- tetragonal HfVO$_{4}$ [P-42$_{1}$m, No. 113], FM ordering: DFT-PBE (remark: doubtful: it includes the strain energy of another functional's geometry) formation energy from the elements -2.9 eV per atom
- cubic ReFe$_{2}$Si [Fm-3m, No. 225]: SevenNet-0 (machine-learned potential) VRH shear modulus G 35.27 GPa, VRH-averaged elastic modulus E 101.8 GPa, elastic stiffness c11 323.2 GPa, elastic stiffness c12 290.0 GPa, elastic stiffness c44 58.11 GPa, Poisson's ratio (Voigt–Reuss–Hill average) 0.444
- orthorhombic GeSc$_{2}$SeTe$_{3}$ [Imm2, No. 44], (100) plane strained biaxially by +1.5%: DFT-PBE harmonic average of the effective mass of holes over crystal directions 0.343 m0, energy relative to the unstrained structure 3.972 meV per atom, average of the two in-plane principal stresses (tension taken as positive) 1.442 GPa
- In2SeS [R3m]: PBE+D3(BJ) lowest q = 0 optical phonon frequency ν$_{opt}$ (minus sign if imaginary) 41.99 1/cm
- trigonal WVN$_{2}$ [P3m1, No. 156]: PET-OMat-S (machine-learned potential) VRH shear modulus G 233.3 GPa, VRH-averaged elastic modulus E 573.2 GPa, elastic stiffness c11 638.0 GPa, elastic stiffness c12 214.4 GPa, elastic stiffness c13 171.2 GPa, elastic stiffness c33 781.9 GPa
- orthorhombic YScAl$_{2}$N$_{4}$ [Pmm2, No. 25]: LAK conduction-band effective mass 0.40 m0
- W2S3Se, sheet: TPSS (remark: doubtful) VBM depth below vacuum 5.4 eV
- tetragonal Co$_{2}$Pd [I4/mcm, No. 140]: DFT-PBEsol net spin moment 1.3 μB per atom
- hexagonal Hf$_{4}$C$_{3}$Si [P6$_{3}$/mmc, No. 194]: DFT-PBEsol average volume per atom 14 Å^3/atom
- hexagonal Li$_{2}$ZnTiO$_{4}$ [P-6m2, No. 187]: DFT-PBE average volume per atom 11 Å^3/atom
- CdZn3O4 [Amm2]: DFT-PBE crystallographic density D$_{x}$ 5.786 g/cm³, average distance from each atom to its closest neighbor 2.021 Å, unit-cell parameter a 3.337 Å, unit-cell edge length b 6.728 Å, lattice constant c 9.525 Å, avg. NN distance at the O site (4 neighbors) 2.058 Å
- tetragonal PbBiScTe$_{4}$ [I-4m2, No. 119]: PET-MAD-S 1.6 (machine-learned potential) formation energy from the elements -0.6 eV per atom
- Sb$_{4}$SSe$_{2}$Te$_{3}$, freestanding sheet: HSE06@PBE theoretical band-gap energy 1.0 eV
- tetragonal Ba$_{2}$TiSnO$_{6}$ [P4mm, No. 99]: DFT-PBE theoretical band-gap energy 2.1 eV
- trigonal Mo$_{2}$SSe$_{2}$Te [P3m1, No. 156]: GW (G0W0@PBE) (remark: doubtful) theoretical smallest valence-to-conduction band gap at the same k-point 1.181 eV
- monoclinic NaLiAg$_{2}$In$_{4}$S$_{8}$ [C2, No. 5], (001) plane strained biaxially by +4.5%: DFT-PBEsol harmonic average of the effective mass of holes over crystal directions 0.452 m0, energy relative to the unstrained structure 21.27 meV per atom, average of the two in-plane principal stresses (tension taken as positive) 3.148 GPa
- trigonal ordered Ga$_{0.5}$Al$_{0.5}$As [P3m1, No. 156]: DFT-PBE unit-cell parameter a 4.049 Å, lattice constant c 13.32 Å, crystallographic density D$_{x}$ 4.330 g/cm³, average distance from each atom to its closest neighbor 2.483 Å, d$_{min}$(Al–first shell) 2.479 Å, maximum distance from Al to its first-shell neighbors 2.491 Å
- trigonal WS$_{2}$ [P-3m1, No. 164]: PBE+D3(BJ) formation energy from the elements -0.7 eV per atom; vs observed: WS2 (C7, P63/mmc): formation enthalpy = -259.4 kJ/mol (298.15 K)
- orthorhombic ordered GeS$_{0.5}$Se$_{0.5}$ [Pmn2$_{1}$, No. 31], (010) plane strained biaxially by +0.8%: HSE06@PBE theoretical band-gap energy 1.5 eV; vs observed: unstrained GeS0.5Se0.5 (alloy, Pnma): band gap = 1.38 eV (polarised absorption and photoreflectance)
- orthorhombic RuCoH$_{3}$ [Cmcm, No. 63]: revPBE DOS near E$_{F}$ (about ±0.2 eV) 0.704 states/eV per atom, spin polarization around the Fermi energy -63.06 %, largest local magnetic moment (spin contribution) 1.482 μ_B
- tetragonal HfTi$_{2}$C$_{3}$ [I4/mmm, No. 139]: MACE-MPA-0 (machine-learned potential) formation energy from the elements -0.9 eV per atom
- monoclinic InGa$_{2}$Al$_{2}$As$_{5}$ [Cm, No. 8]: DFT-PBE harmonic average of the effective mass of holes over crystal directions 0.102 m0
- cubic Rb$_{2}$ScAgBr$_{6}$ [Fm-3m, No. 225]: rSCAN harmonic average of the effective mass of holes over crystal directions 0.710 m0
- orthorhombic Mg$_{2}$Zn$_{2}$TeSe$_{3}$ [Fmm2, No. 42]: r2SCAN0 theoretical smallest valence-to-conduction band gap at the same k-point 3.499 eV
- trigonal NbSi$_{3}$C$_{2}$Ge$_{2}$ [P3m1, No. 156], at the lattice parameters of PbSi$_{3}$C$_{2}$Ge$_{2}$: rev-vdW-DF2 average distance from each atom to its closest neighbor 2.141 Å, average distance from the Nb site to the atoms in its nearest-neighbour shell 2.872 Å
- BiSbI$_{6}$, freestanding sheet, uniaxial strain of +2% parallel to the shortest primitive vector, no Poisson relaxation: DFT-r2SCAN electron affinity 4.1 eV
- orthorhombic WVC$_{2}$ [Pmm2, No. 25]: optB86b-vdW DOS near E$_{F}$ (about ±0.2 eV) 0.758 states/eV per atom, average Fermi velocity 2.891 10⁵ m/s
- cubic Cs$_{2}$AgSbBr$_{6}$ [Fm-3m, No. 225], at the lattice parameters of Cs$_{2}$AgSbI$_{6}$: LAK theoretical band-gap energy 1.7 eV; vs observed: unstrained Cs2AgSbBr6 (double perovskite, Fm-3m): band gap = 1.64 eV (indirect)
- orthorhombic RuFeCTe [Pmn2$_{1}$, No. 31]: DFT-PBEsol unit-cell parameter a 3.205 Å, unit-cell edge length b 6.371 Å, lattice constant c 5.748 Å, crystallographic density D$_{x}$ 8.392 g/cm³, average distance from each atom to its closest neighbor 2.035 Å
- rock-salt BeSe: DFT-r2SCAN bulk modulus K 92 GPa; vs observed: BeSe (zincblende, F-43m): bulk modulus = 92 GPa
- monoclinic Ga$_{6}$AlInP$_{8}$ [Pm, No. 6]: DFT-PBE unit-cell parameter a 6.807 Å, unit-cell edge length b 3.933 Å, lattice constant c 13.05 Å, crystallographic density D$_{x}$ 3.900 g/cm³, average distance from each atom to its closest neighbor 2.388 Å, lattice angle β of the conventional cell 100.0 deg
- trigonal NbSSe [P-3m1, No. 164]: PBE+D3(BJ) crystallographic density D$_{x}$ 5.809 g/cm³, average distance from each atom to its closest neighbor 2.507 Å, unit-cell parameter a 3.364 Å, lattice constant c 11.90 Å, avg. NN distance at the Nb site (6 neighbors) 2.529 Å